PbSnGe2 (P-4m2), -1.5% biaxial strain in the (110) plane by optB86b-vdW → average volume per atom 30.8 A^3/atom
ScBSF4 (F-43m) by SevenNet-0 (machine-learned potential) → average volume per atom 12.1 A^3/atom
zinc-blende GaAs (F-43m), -1.5% uniaxial strain along [111] by DFT-PBE → average volume per atom 23.5 A^3/atom [observed: unstrained GaAs (F-43m): volume 22.59 Å³/atom (diffraction)]
ordered W0.5Mo0.5Se1.75Te0.25 (Pm) by optB88-vdW (remark: doubtful) → electron effective mass 0.77 m_0